HSE06 predicts that orthorhombic LaSn [Cmcm] (+4.5% shear strain between [100] and [010]) has a calculated band gap of 0.00 eV.

HSEsol gives orthorhombic BaSrPt$_{2}$Sn$_{6}$ [Amm2] a calculated band gap of 0.00 eV.

PBEsol predicts that orthorhombic Ru$_{2}$CoNiSi$_{4}$ [Cmmm] (+0.5% biaxial strain in the (010) plane) has a calculated band gap of 0.00 eV.

optB88-vdW predicts that Hg7In [Fm-3m] has a calculated band gap of 0.00 eV.

r²SCAN0 predicts that orthorhombic GeSiO$_{4}$ [Fdd2] (-1.5% uniaxial strain along [001]) has a calculated band gap of 7.61 eV.

Experimentally, SrRuO3 (Pnma) at ambient pressure has a band gap of 0 eV (a metal, no gap). HSE06 gives hexagonal SrRuO$_{3}$ [P6$_{3}$mc] (at 5 GPa) a calculated band gap of 0.00 eV.

PBEsol gives monoclinic KNaZn$_{3}$O$_{4}$ [Cm] (+2.25% biaxial strain in the (001) plane, other dimensions held) a calculated band gap of 1.07 eV.

r²SCAN+rVV10 predicts that monoclinic C$_{2}$H$_{8}$FN$_{4}$O$_{4}$P [Cc] (-1.5% uniaxial strain along [001]) has a calculated band gap of 5.54 eV.

r²SCAN+D3(BJ) predicts that orthorhombic Sc$_{3}$SiS$_{2}$ [Immm] (+0.5% biaxial strain in the (001) plane) has a calculated band gap of 0.00 eV.

evGW@r²SCAN gives MgMnBr6 [P312] a calculated band gap of 1.86 eV.

HSE06 predicts that monoclinic C$_{4}$H$_{7}$BrINS$_{2}$ [Cc] has a calculated band gap of 3.60 eV.

HISS gives rhombohedral CuSnBi [R$\bar{3}$m] (at 3 GPa) a calculated band gap of 0.00 eV.

HSE06 predicts that Sc5NbRu8In2 [P2/m] has a calculated band gap of 0.00 eV.

HSE06 predicts that ScTaCo [P4/nbm] (on the lattice of TaNbCo) has a calculated band gap of 0.00 eV.

TPSS predicts that Ba2Pt2Au2BiAsP2 [P4mm] has a calculated band gap of 0.00 eV.

GW (G0W0@HSE06) predicts that monoclinic Sn$_{2}$HfF$_{8}$ [C2/m] (-0.75% biaxial strain in the (001) plane) has a calculated band gap of 6.83 eV.